Computed values

Formula, Symmetry, Case, experiment, Method, Remark, Result
ordered Cd0.2Zn0.8S0.4Te0.6, Cm, "(010)-oriented surface, 6.2 Å thick film", -, r²SCAN, -, conduction band minimum below the vacuum level 3.5 eV
CoBr2, P-3m1, "sheet, 4 layers", "CoBr2 (P-3m1): band gap = 3.0 eV (film, 1 layer, scanning tunnelling spectroscopy)", r²SCAN+rVV10, -, calculated energy gap 1.5 eV
Pb3SnSe2Te2, P4mm, "Sb on the Sn site, 1 of 4 replaced", -, MACE-MPA-0 (machine-learned potential), doubtful: it includes the strain energy of another functional's geometry, substitutional energy 0.6 eV
Na2CdSiSe4, I-42m, "(100)-oriented surface, 11.2 Å thick film", -, vdW-DF3-opt2, -, conduction band minimum below the vacuum level 4.2 eV
CsBiSTe, R3m, "(11-20)-oriented surface, 8.7 Å thick film", -, HSE, -, calculated energy gap 2.4 eV
Ga8Se3S5, P1, "neutral Se vacancy (site 1 of 3), 32-atom cell, from the pure elements", -, HSE06+D3(BJ), doubtful: it includes the strain energy of another functional's geometry, formation energy 3.2 eV
ordered Hf1.5Ti0.5CN, P4/mmm, "neutral antisite Ti on the Hf sublattice (next to 2 C and 4 N), pure-element reservoirs, 32-atom supercell", -, GGA-PBEsol, -, formation energy 0.4 eV
In2Al, C2/c, "(001) surface, 6.7 Å film", -, GGA-PBEsol, -, electronic DOS in a window of about ±0.2 eV centered on the Fermi energy 0.459 states/eV per atom